r²SCAN+rVV10 predicts that NaS₆ScZr₂ (P3̄1m, trigonal) has a theoretical band gap of 1.56 eV.

In experiments on RuSi (P213), the band gap is 0.26 eV (electrical transport). HSE gives RuSi (Pnma, orthorhombic) a theoretical band gap of 0.00 eV.

r²SCAN+rVV10 predicts that GdLu2Al5O12 (I41/acd) has a theoretical band gap of 4.92 eV.

HSE gives CdFHO (Pnma, orthorhombic) a theoretical band gap of 3.75 eV.

r²SCAN+rVV10 gives ordered Ge₀.₇₅Si₀.₂₅Te (R3̄m, rhombohedral) a theoretical band gap of 0.00 eV.

HSE gives K₃S₃Ti (Cmce, orthorhombic) a theoretical band gap of 1.96 eV.

When Ag2CdGeS4 (Pna21) is measured, the band gap is 2.32 eV (UV/vis/NIR diffuse reflectance). HSE predicts that Ag₂CdGeS₄ (Pc, monoclinic) has a theoretical band gap of 2.04 eV.

HSE gives Ag₃₂AuF₄₀Li₇ (P2, monoclinic) a theoretical band gap of 1.19 eV.

r²SCAN predicts that Ag₁₁BeMg₄ (Pm3̄m, cubic) has a theoretical band gap of 0.00 eV.

HSE predicts that Cu₂O₅Sc₂Sr₃Te₂ (I4/mmm, tetragonal) has a theoretical band gap of 2.78 eV.

HSE predicts that F₅GdKLi (P2₁/c, monoclinic) has a theoretical band gap of 9.28 eV.

HSE predicts that O₆Si₂Ti (P4₃2₁2, tetragonal) has a theoretical band gap of 6.27 eV.

HSE predicts that CdCoS₂ (R3̄m, rhombohedral) has a theoretical band gap of 1.49 eV.

HSE06+D3 predicts that AlAuTe₂ (I4̄2d, tetragonal) has a theoretical band gap of 1.40 eV.

HSE predicts that Be₂CaN₂ (I4/mcm, tetragonal) has a theoretical band gap of 2.49 eV.

r²SCAN predicts that HfSSe₂ (P2₁/m, monoclinic) has a theoretical band gap of 0.74 eV.

HSE06+D3 gives AsClMg₂ (R3̄m, rhombohedral) a theoretical band gap of 2.80 eV.

HSE gives BaAc2O4 (R-3m) a theoretical band gap of 4.39 eV.

r²SCAN gives HOs₈Ru₈Si₁₆ (I4mm, tetragonal) (NSP calculation) a theoretical band gap of 0.00 eV.

Measurements on KSnAs (P63mc) find a band gap of 0.65 eV (powder, diffuse reflectance). r²SCAN gives KSnAs (P63mc) a theoretical band gap of 0.69 eV.

DD-r²SCANH with spin-orbit coupling gives O₆Ra₂TeZn (P3̄m1, trigonal) a theoretical band gap of 4.20 eV.

HSE predicts that BaCaO₄Si (P2₁2₁2₁, orthorhombic) has a theoretical band gap of 6.77 eV.

HSE predicts that NdYN2 (Pna21) (remark: 4f levels left out) has a theoretical band gap of 1.96 eV.

r²SCAN+U gives LiMnO₉P₃ (P6̄c2, hexagonal) a theoretical band gap of 4.66 eV.

HSE predicts that BaN₄Si₂Sr (Pbcm, orthorhombic) has a theoretical band gap of 3.98 eV.

r²SCAN+U predicts that CsCu3Co4Ge2O12 (P321) (no spin) has a theoretical band gap of 2.27 eV.

HSE predicts that Cd₂F₆Ta (P1̄, triclinic) has a theoretical band gap of 0.58 eV.

HSE predicts that CaCs₆Ge₈ (Pa3̄, cubic) has a theoretical band gap of 2.23 eV.

HSE predicts that Lu₂O₈TiU (I4̄, tetragonal) has a theoretical band gap of 3.80 eV.

HSE gives Hf₂O₇Sc₂ (C222₁, orthorhombic) a theoretical band gap of 4.96 eV.

r²SCAN gives HfMoNa₂O₆ (P2₁/c, monoclinic) a theoretical band gap of 2.19 eV.

r²SCANh predicts that Al₈Cd₇Cu₈PdS₂₄ (P1, triclinic) has a theoretical band gap of 0.57 eV.